| Compound | Symmetry | System | Theory | Remark | Result | measured |
|---|---|---|---|---|---|---|
| TlSeS | P21/c | - | r2SCAN | - | formation energy -0.08 eV per atom | - |
| hexagonal Hf6SnBi2 | P-62c | - | HSE06 | doubtful: it includes the strain energy of another functional's geometry | energy relative to the P-62m order with 50% unlike pairs 35.23 meV/atom | - |
| T′-phase La2CuO4 | - | sheared by +2.4% between the [100] and [001] axes | AM05 | - | density of states within about 0.2 eV of the Fermi level 0.160 states/eV per atom; energy relative to the unstrained cell 1.146 meV/atom; shear stress 1.089 GPa | - |
| trigonal Ga2NSb | P3m1 | - | PBEsol | - | volume 18.6 Å³ per atom | - |
| cubic Pb2YSbO6 | Fm-3m | lattice fixed to that of Ba2YSbO6 | LDA | - | mean electron effective mass 0.31 electron masses | - |
| tetragonal OsSn2 | I4/mcm | uniaxial [100] strain of -1.5% | PBEsol | - | density of states within about 0.2 eV of the Fermi level 0.738 states/eV per atom; energy relative to the unstrained cell 2.472 meV/atom; uniaxial stress, positive in tension -3.057 GPa | - |
| α-Y2Si2O7 | - | uniaxial [001] strain of -1% | r2SCAN | without LO-TO splitting | highest zone-center phonon frequency 1045 cm⁻¹ | - |
| triclinic C18H14O2S2 | P-1 | pressure: 2 GPa | rVV10 | - | volume 9.2 Å³ per atom | C18H14O2S2 (P-1) at ambient pressure: volume = 10.94 Å³/atom (293 K, diffraction) |